First-principles data

* paraelectric lithium metatantalate: PET-OMat-S+D3(BJ) (machine-learned potential) cell volume per atom 11 Å^3/atom [experimental value: LiTaO3 (R3c): volume 10.56 Å³/atom (diffraction)]
* ZnIn₂Se₄ (zinc indium selenide) (Aem2), +2.4% biaxial strain parallel to (001): GGA-PBEsol reciprocal of the direction-averaged inverse hole effective mass 0.286 mₑ, E_strained − E_unstrained 4.286 meV/atom, avg. in-plane stress (+ = tension) 1.072 GPa
* BiGe₂SbS₅, free-standing 2D crystal, lattice fixed to that of InGe₂SbS₅: GGA-PBE (remark: doubtful) E_vac − E_VBM 5.6 eV
* SiGe (Pmma), -1% biaxial strain in the (100) plane: PET-OMAD-S (machine-learned potential) (remark: without LO-TO splitting) highest-frequency Γ mode without LO–TO splitting 483 cm⁻¹ [experimental value: Si0.5Ge0.5 (diamond-type random alloy, Fd-3m): highest zone-centre phonon 490 cm⁻¹ (film, 300 K, Raman scattering)]
* CoCu (Pm-3m): SevenNet-0 (machine-learned potential) heat of formation 0.2 eV atom⁻¹
* W2Mo2Se3Te5 (Pm): PBE+D3(BJ) density of electronic states g(E) within roughly 0.4 eV on either side of the Fermi level 0.305 states/eV per atom
* Mg₃S₂Te (P3m1): DFT-LDA volumetric mass density 2.919 g/cc, average nearest-neighbor distance 2.476 Å, lattice parameter along the a axis 4.128 Å, unit cell dimension c 10.20 Å, mean bond length between the Mg site and its 4 nearest neighbours 2.543 Å
* YSc₂InN₄ (I-4m2): GGA-PBE electron effective mass m* 0.29 mₑ
* GeSiO₄ (P321): SCAN cell volume per atom 17 Å^3/atom
* CaZn₂Cu₃ (Cmmm), uniaxially strained by +3% along [100], zero transverse strain: GGA-PBEsol uniaxial stress (tension positive) 3.331 GPa
* Pb₃HfNb₂O₉ (Cmmm), -1% biaxial strain parallel to (001): GGA-PBEsol first-shell Pb bond distance (max.) 2.888 Å, strain component in the direction normal to (001) 0.631 %
* Al₂B₃N₃P₂ (Cm), at 5 GPa: GGA-PBE reciprocal of the direction-averaged inverse hole effective mass 0.440 mₑ
* YAgSe₂ (P2₁2₁2₁): GGA-PBEsol computed energy gap 1.0 eV
* Ti₂TaAl₃ (P4/mmm): SevenNet-l3i5 (machine-learned potential) heat of formation -0.4 eV atom⁻¹
* Mg₃ZnO₄ (C2/m), shear strain of +2.25% between the [100] and [010] directions: PET-OMAD-S+D3(BJ) (machine-learned potential) E_strained − E_unstrained 1.475 meV/atom, σ_shear 2.284 GPa
* TiSiO4 (Cmmm), -0.75% uniaxial strain along [100]: r²SCAN0 computed direct gap Eg,dir 3.750 eV